Crystal  Symmetry  System  Functional  Remark  Result  experiment
Pd3PtS4  Fmmm  -  r²SCAN  -  ΔEf -0.5 eV/atom  -
HgNaSbSe4  I-4  -  GW (G0W0@HSE06)  -  theoretical E_gap 2.6 eV  -
Fr2MoAgI6  Fm-3m  -  r²SCAN  -  total magnetic moment per atom 0.3 μ_B/atom  -
Al2CaSi2  P4/nmm  on the lattice of CaGa2Al2  PBEsol  -  density of states within about 0.2 eV of the Fermi energy 0.528 states/eV per atom  -
NbSe7TeW3  P3m1  -  mBEEF  doubtful: it includes the strain energy of another functional's geometry  ΔEf -0.5 eV/atom  -
Cu3S4Zr  P-43m  -  r2SCAN+SOC  -  volume 21 A^3/atom  -
Hf3NTa  Pm-3m  -  r²SCAN  -  crystallographic density Dx 13.86 g cm⁻³; mean NN distance 2.404 Å; lattice parameter a 4.440 Å; mean distance d_avg of the 2 nearest atoms from the Hf site 2.220 Å  -
RbNaTe  P4/nmm  -  r²SCAN  -  crystallographic density Dx 3.480 g cm⁻³; mean NN distance 3.334 Å; lattice parameter a 5.186 Å; lattice parameter c 8.378 Å; mean distance d_avg of the 4 nearest atoms from the Na site 3.143 Å  -
BaSe  P63/mmc  -  LDA  -  volume 34 A^3/atom  BaSe (Fm-3m): volume = 35.94 Å³/atom (diffraction)
CdCu2SSe3Si  Cm  -  DD-RSH-CAM  -  theoretical E_gap 2.1 eV  -
V2SiSb3  P-4m2  -  PBEsol  -  ρ(300 K) 114 micro-ohm cm  -
SiTaTi  P-62m  -  BLYP  -  volume 16 A^3/atom  -
K4Na2Li2TeSe3  Fmm2  -  r2SCAN+D4  doubtful: it includes the strain energy of another functional's geometry  ΔH_mix relative to K2NaLiTe2 (P-4m2) and K2NaLiSe2 (P-4m2) 9.806 meV atom⁻¹  -
TiRuPtCu  Pmmm  -  r²SCAN  -  ρ(300 K) 36 micro-ohm cm  -
ε1-copper germanide  Pmmn  +0.75% biaxial strain in the (001) plane  r²SCAN  -  lattice parameter a 4.209 Å; lattice parameter b 5.281 Å; lattice parameter c 4.482 Å; crystallographic density Dx 8.776 g cm⁻³; mean NN distance 2.567 Å; shortest Ge–neighbor distance in the first coordination shell 2.557 Å  Cu3Ge (Pmmn): a = 4.2 Å (on the paper's own axes)
AuS2Sb  P-1  -  r²SCAN  -  average electron effective mass 0.38 mₑ  -